Simulation summary

vdW-DF2 gives HfFe4Zn2Ge (P4/mmm) (remark: doubtful: it relaxed to a cell whose proportions differ from the given one's by over 8%) a DOS within ~0.2 eV of E_F of 1.105 states/eV per atom, a spin polarisation near the Fermi level of -63.95 % and a maximum spin magnetic moment on a single atom of 1.007 Bohr magnetons.

PET-OMat-S (machine-learned potential) gives Y2TaMoCSi2 (Cm) (remark: without LO-TO splitting) an ω_max(Γ) of 743 cm^-1.

r²SCAN gives In4PAs3 (Amm2, No. 38) a mean atomic volume of 27.8 Å^3/atom.

PET-OMat-S (machine-learned potential) predicts that TlRbLi2TeSe (Pm, No. 6) (+1.5% biaxial strain in the (001) plane) has a mean atomic volume of 29.8 Å^3/atom.

r²SCAN gives CaZnGa3 (I-4m2, No. 119) a lattice constant a of 4.181 Å, a c-axis lattice parameter of 10.90 Å, a ρ_calc of 5.483 g cm⁻³ and an average nearest-neighbor distance of 2.653 Å.

PET-OMat-S (machine-learned potential) predicts that CaRuCoO6 (P-31m, No. 162) (remark: without LO-TO splitting) has an ω_max(Γ) of 624 cm^-1.

rVV10 gives Hf3Ti2S5Se5 (Cm, No. 8) an enthalpy of formation of -1.38 eV atom⁻¹.

HSE gives C4H14I2CoN2O6 (P21/c, No. 14) a mean atomic volume of 13.5 Å^3/atom.

HSE predicts that Mg2SnSe4 (I-42m, No. 121) has an elastic tensor component C33 of 37.49 GPa, an elastic tensor component C44 of 20.92 GPa, a Voigt-Reuss-Hill Poisson ratio ν_VRH of 0.290, an isotropic aggregate V_P of 3.293 km/s, an aggregate shear-wave velocity V_S of 1.790 km/s and a Debye temperature Θ_D from the average sound velocity of 193.3 K.

PET-OMAD-S (machine-learned potential) gives Ta2Ag (Fmmm, No. 69) (remark: without LO-TO splitting) an ω_max(Γ) of 163 cm^-1.

GGA-PBEsol gives BaTa2As2O11 (R-3m) (+1.5% shear strain between [1-100] and [11-20]) a CBM effective mass of 0.61 m_e.

HSE gives NaLi2AcP2 (P-3m1) (-1.6% uniaxial strain along [0001]) an E_onset (α = 10 μm⁻¹) of 2.228 eV, a R at 589 nm of 31.58 %, a real refractive index (589 nm) of 3.537, an imaginary refractive index (589 nm) of 0.309, a real refractive index (193 nm) of 2.078 and an imaginary refractive index (193 nm) of 2.301.

GGA-PBEsol predicts that MnFe5CoNi (Immm) (+1.5% biaxial strain in the (001) plane) has a maximum first-shell Fe–neighbour separation r_max of 2.434 Å and an out-of-plane strain ε_⊥ for the (001) orientation of -1.800 %.

r2SCAN+D3(BJ) predicts that Hf4ZrS9Te (P3m1, No. 156) has a calculated band gap of 0.00 eV.

revTPSS gives Pb3Y2MoO9 (P-3m1) (remark: doubtful: it includes the strain energy of another functional's geometry) an enthalpy of formation of -2.09 eV atom⁻¹.

r²SCAN gives Sc2HfZr2Co2 (P1) (+2% uniaxial strain along [100], other dimensions held) (remark: doubtful: the average over energy may be far from the value at the Fermi level itself, and can even change the other way) a DOS within ~0.4 eV of E_F of 1.086 states/eV per atom.

rev-vdW-DF2 predicts that TiTaRe4 (F-43m, No. 216) (remark: doubtful: it includes the strain energy of another functional's geometry) has an enthalpy of formation of -0.11 eV atom⁻¹.

PET-OMat-S (machine-learned potential) gives W5TaNi2 (P-4m2, No. 115) (remark: without LO-TO splitting) an ω_max(Γ) of 284 cm^-1.

r²SCAN gives PdCd (Pm-3m) a DOS within ~0.2 eV of E_F of 0.381 states/eV per atom.

HSE predicts that AuCoO2 (R-3m, No. 166) has a calculated band gap of 1.36 eV.

PET-OMat-S (machine-learned potential) gives Ba3BiO (Pm-3m, No. 221) (-1% biaxial strain in the (111) plane) a mean atomic volume of 33.1 Å^3/atom.

PBEsol+DMFT gives Zr2V2CN3 (Cmmm, No. 65) a largest screened d-shell local moment in the paramagnetic phase of 0.546 Bohr magnetons, a maximum instantaneous local moment of a d shell of 1.846 Bohr magnetons and a quasiparticle mass enhancement 1/Z of 1.646.

GGA-PBEsol gives Ir4Ni3Ag (P-4m2, No. 115) a calculated band gap of 0.00 eV.

LDA predicts that CoNiAgSb4 (C2/m, No. 12) (+1% biaxial strain in the (010) plane) has a DOS within ~0.4 eV of E_F of 0.581 states/eV per atom.

rMS-RPBEl predicts that Cs2FeBrF6 (I4/mmm, No. 139) (+1.2% uniaxial strain along [110]) has a magnetization M of 0.30 Bohr magnetons per atom.

r²SCAN predicts that Ti5MoFe6 (Immm, No. 71) (+2.4% uniaxial strain along [100]) (remark: doubtful) has a magnetization M of 0.19 Bohr magnetons per atom.

CHGNet 0.3.0 (machine-learned potential) predicts that Ag3CuRu2 (Amm2, No. 38) (+1.5% biaxial strain in the (001) plane, other dimensions held) has an elastic strain energy of 7.406 meV atom⁻¹ and an average in-plane normal stress (+ tensile, − compressive) of 4.702 GPa.

r²SCAN gives NbCo4Mo5 (P4/mmm, No. 123) (on the lattice of NbW4Mo5) a calculated band gap of 0.00 eV.

HSE gives Ca3Cu2Hg2P4 (P-3m1, No. 164) a calculated band gap of 0.82 eV.

Measurements on Si (Fd-3m) find a refractive index of 3.42 (at 4000 nm). OFR2 gives simple hexagonal elemental silicon (started as P6/mmm) a R at 589 nm of 63.94 %, a real refractive index (589 nm) of 4.401, an imaginary refractive index (589 nm) of 4.433, a real refractive index (193 nm) of 0.467 and an imaginary refractive index (193 nm) of 2.794.

In experiments on Bi (R-3m), the volume is 34.99 Å³/atom (4 K, diffraction). LDA predicts that rhombohedral elemental bismuth has a mean atomic volume of 33.4 Å^3/atom.

rVV10 predicts that carbon ditelluride (Pbcn, No. 60) (at 1.5 GPa) has a lowest zone-center optical phonon frequency (negative if imaginary) of 15.93 cm^-1.